{"compound": "scheelite-type CaWO4", "system": "under uniaxial strain of -2% in the [001] direction", "method": "RS-DDH", "calculated smallest direct gap [eV]": 6.683}
{"compound": "tetragonal Na3H2F", "space_group": "No. 139", "method": "TPSS", "calculated smallest direct gap [eV]": 5.247}
{"compound": "β-cristobalite SiO2", "space_group": "No. 122", "system": "+1.5% (110) biaxial strain", "method": "hybrid DFT (HSE06)", "calculated smallest direct gap [eV]": 7.458, "energy relative to the unstrained cell [meV/atom]": 1.911, "mean in-plane stress, positive in tension [GPa]": 1.356, "experiment": "unstrained SiO2 (P42/mnm): optical gap 8.75 eV (single crystal, 290 K, optical absorption threshold)"}
{"compound": "Hf3Si3N8", "space_group": "R-3m", "method": "hybrid DFT (HSE06)", "calculated smallest direct gap [eV]": 3.006}
{"compound": "defect stannite CdIn2Te4", "method": "TM", "calculated smallest direct gap [eV]": 0.852, "experiment": "CdIn2Te4 (I-4): smallest direct gap 1.25 eV"}
{"compound": "rhombohedral CsBrF6", "space_group": "No. 166", "system": "constrained to the CsClF6 lattice", "method": "revTPSS", "calculated smallest direct gap [eV]": 3.966}
{"compound": "trigonal Zr3S2Se4", "space_group": "No. 156", "method": "hybrid DFT (HSE06)", "calculated smallest direct gap [eV]": 1.720}
{"compound": "trigonal MgCd3Zn2Se6", "space_group": "No. 156", "method": "hybrid DFT (HSE06)", "calculated smallest direct gap [eV]": 1.816}
{"compound": "rhombohedral NaAu2AlF6", "space_group": "No. 148", "system": "constrained to the NaAg2AlF6 lattice", "method": "r²SCAN0", "calculated smallest direct gap [eV]": 3.769}
{"compound": "trigonal TlAlMo2O8", "space_group": "No. 164", "method": "HSE12s", "calculated smallest direct gap [eV]": 5.337}
{"compound": "zinc-blende AlSb", "method": "hybrid DFT (HSE06)", "calculated smallest direct gap [eV]": 2.188, "experiment": "smallest direct gap 2.3 eV (zincblende, 0 K, at zone centre)"}
{"compound": "FrAgHgS2", "space_group": "I-4m2", "method": "hybrid DFT (HSE06)", "calculated smallest direct gap [eV]": 1.199}
{"compound": "Cs2OsO2F4", "space_group": "C2/m", "system": "+2.4% uniaxial strain along [001], other dimensions held", "method": "DD-r²SCANH", "calculated smallest direct gap [eV]": 5.689}
{"compound": "trigonal Mg2SeTe", "space_group": "No. 156", "system": "under +4.5% shear between [0001] and [1-100]", "method": "hybrid DFT (HSE06)", "calculated smallest direct gap [eV]": 2.614}
{"compound": "tetragonal Li2SrSiO4", "space_group": "No. 121", "method": "DD-RSH-CAM", "calculated smallest direct gap [eV]": 9.469}
{"compound": "cubic KF", "space_group": "No. 225", "system": "+1.6% (111) biaxial strain", "method": "DD-RSH-CAM", "calculated smallest direct gap [eV]": 12.40, "experiment": "unstrained KF (Fm-3m): band gap 11.0 eV"}
{"compound": "rhombohedral Cd2Hg3Te5", "space_group": "No. 160", "method": "PBE0+SOC", "calculated smallest direct gap [eV]": 0.609}
{"compound": "triclinic MgGa2Se3Te", "space_group": "No. 1", "system": "+1.5% uniaxial deformation along [010], cell otherwise fixed", "method": "hybrid DFT (HSE06)", "calculated smallest direct gap [eV]": 2.532}
{"compound": "trigonal TeSbI", "space_group": "No. 156", "method": "vdW-DF3-opt1", "calculated smallest direct gap [eV]": 0.766}
{"compound": "Zn2SiO4-III", "space_group": "Pnma", "system": "+1.5% shear strain between [001] and [010]", "method": "DD-RSH-CAM", "calculated smallest direct gap [eV]": 7.085, "experiment": "unstrained Zn2SiO4 (willemite, R-3): band gap 5.4 eV"}
{"compound": "cubic MgZn3O4", "space_group": "No. 215", "method": "DFT (PBEsol)", "calculated smallest direct gap [eV]": 1.279, "experiment": "MgZn3O4 (alloy, P63mc): band gap 3.83 eV (film, optical absorption)"}
{"compound": "BiSbOS2", "space_group": "P4/nmm", "system": "+3% biaxial strain in the (001) plane", "method": "HISS+SOC", "calculated smallest direct gap [eV]": 0.690}
{"compound": "rhombohedral GeSnO3", "space_group": "No. 167", "method": "GW (G0W0 from PBE)", "calculated smallest direct gap [eV]": 3.284}
{"compound": "zinc-blende BN", "system": "under uniaxial strain of +3.6% in the [111] direction", "method": "hybrid DFT (HSE06)", "calculated smallest direct gap [eV]": 9.332, "experiment": "BN (hexagonal (h-BN), P63/mmc): smallest direct gap 6.4 eV (film, 300 K, photocurrent spectroscopy)"}